{"formula": "V6SnSi", "sg": "No. 200", "xc": "DFT (r2SCAN)", "modulus of rigidity [GPa]": 71, "Young's modulus [GPa]": 190}
{"formula": "ZnNi3B4O10", "sg": "No. 1", "xc": "r2SCAN+U", "modulus of rigidity [GPa]": 58, "Young's modulus [GPa]": 153}
{"formula": "BaP3", "sg": "C2/m", "xc": "DFT (r2SCAN)", "modulus of rigidity [GPa]": 25, "Young's modulus [GPa]": 64}
{"formula": "Gd2Cu(SO4)2(TeO3)2", "sg": "No. 2", "xc": "r2SCAN+U", "modulus of rigidity [GPa]": 33, "Young's modulus [GPa]": 84}
{"formula": "Cu6MoO8", "sg": "R-3", "xc": "r2SCAN+U+rVV10", "modulus of rigidity [GPa]": 38, "Young's modulus [GPa]": 106}
{"formula": "Ag2HgSiTe2S2", "sg": "No. 5", "xc": "DFT (r2SCAN)", "modulus of rigidity [GPa]": 14, "Young's modulus [GPa]": 38}
{"formula": "Mn2FeTaO6", "sg": "No. 146", "xc": "r2SCAN+U", "modulus of rigidity [GPa]": 76, "Young's modulus [GPa]": 200}
{"formula": "Rb2Te5", "sg": "No. 12", "xc": "r2SCAN+rVV10", "modulus of rigidity [GPa]": 9, "Young's modulus [GPa]": 24}
{"formula": "HfCoGa5", "sg": "P4/mmm", "xc": "DFT (r2SCAN)", "modulus of rigidity [GPa]": 60, "Young's modulus [GPa]": 155}
{"formula": "Ti4AlN2", "sg": "No. 63", "xc": "DFT (r2SCAN)", "modulus of rigidity [GPa]": 120, "Young's modulus [GPa]": 295}
{"formula": "Na2CrF4", "sg": "No. 14", "xc": "r2SCAN+U", "modulus of rigidity [GPa]": 24, "Young's modulus [GPa]": 61}
{"formula": "Zn3MnS4", "sg": "No. 156", "xc": "r2SCAN+rVV10", "modulus of rigidity [GPa]": 29, "Young's modulus [GPa]": 77}
{"formula": "Cu2NiSiO5", "sg": "No. 12", "xc": "r2SCAN+U", "modulus of rigidity [GPa]": 52, "Young's modulus [GPa]": 137}
{"formula": "Sr2CuO4", "sg": "No. 139", "xc": "DFT (r2SCAN)", "modulus of rigidity [GPa]": 67, "Young's modulus [GPa]": 170}
{"formula": "MgZr2Ag", "sg": "No. 99", "xc": "DFT (r2SCAN)", "modulus of rigidity [GPa]": 37, "Young's modulus [GPa]": 97}
{"formula": "Cr9FeB6", "sg": "No. 87", "xc": "DFT (r2SCAN)", "modulus of rigidity [GPa]": 198.9, "Young's modulus [GPa]": 467}
{"formula": "ScZr5N6", "sg": "No. 12", "xc": "DFT (r2SCAN)", "modulus of rigidity [GPa]": 162, "Young's modulus [GPa]": 402}
{"formula": "SrY2O4", "sg": "Pnma", "xc": "DFT (r2SCAN)", "modulus of rigidity [GPa]": 68, "Young's modulus [GPa]": 173, "measured": "shear modulus 64 GPa (polycrystal, 99% dense, ultrasonic pulse-echo), Young's modulus 162 GPa (polycrystal, 298 K, 98.8% dense, ultrasonic pulse-echo)"}
{"formula": "Ca3LaCr2Ti2O12", "sg": "No. 6", "xc": "r2SCAN+U", "modulus of rigidity [GPa]": 99, "Young's modulus [GPa]": 253}
{"formula": "CdAlSbTe", "sg": "No. 160", "xc": "r2SCAN+rVV10", "modulus of rigidity [GPa]": 22, "Young's modulus [GPa]": 58}
{"formula": "AsS2", "sg": "No. 4", "xc": "r2SCAN+rVV10", "modulus of rigidity [GPa]": 12, "Young's modulus [GPa]": 30}
{"formula": "GeVO4", "sg": "No. 109", "xc": "r2SCAN+U", "modulus of rigidity [GPa]": 142, "Young's modulus [GPa]": 360}
{"formula": "Mo2C", "sg": "No. 60", "xc": "DFT (r2SCAN)", "modulus of rigidity [GPa]": 156, "Young's modulus [GPa]": 400, "measured": "shear modulus 139 GPa (ultrasonic pulse-echo), Young's modulus 351 GPa (ultrasonic pulse-echo)"}
{"formula": "TiSnSb", "sg": "No. 70", "xc": "DFT (r2SCAN)", "modulus of rigidity [GPa]": 53, "Young's modulus [GPa]": 134}
{"formula": "RuC4O4F6", "sg": "P-1", "xc": "r2SCAN+rVV10", "modulus of rigidity [GPa]": 8, "Young's modulus [GPa]": 21}
{"formula": "MnPd3Zn12", "sg": "No. 123", "xc": "DFT (r2SCAN)", "modulus of rigidity [GPa]": 37, "Young's modulus [GPa]": 100}
{"formula": "YMn2GeC", "sg": "No. 63", "xc": "DFT (r2SCAN)", "modulus of rigidity [GPa]": 70, "Young's modulus [GPa]": 169}
{"formula": "MgZnO2", "sg": "No. 156", "xc": "DFT (r2SCAN)", "modulus of rigidity [GPa]": 46, "Young's modulus [GPa]": 125}
{"formula": "BaRuO4", "sg": "No. 14", "xc": "DFT (r2SCAN)", "modulus of rigidity [GPa]": 18, "Young's modulus [GPa]": 49}
{"formula": "AlGeO3", "sg": "No. 162", "xc": "DFT (r2SCAN)", "modulus of rigidity [GPa]": 77, "Young's modulus [GPa]": 197}
{"formula": "AcVO4", "sg": "I41/amd", "xc": "r2SCAN+U", "modulus of rigidity [GPa]": 29, "Young's modulus [GPa]": 79}
{"formula": "K3Au3Bi2", "sg": "R-3m", "xc": "r2SCAN+rVV10", "modulus of rigidity [GPa]": 11.8, "Young's modulus [GPa]": 30.4}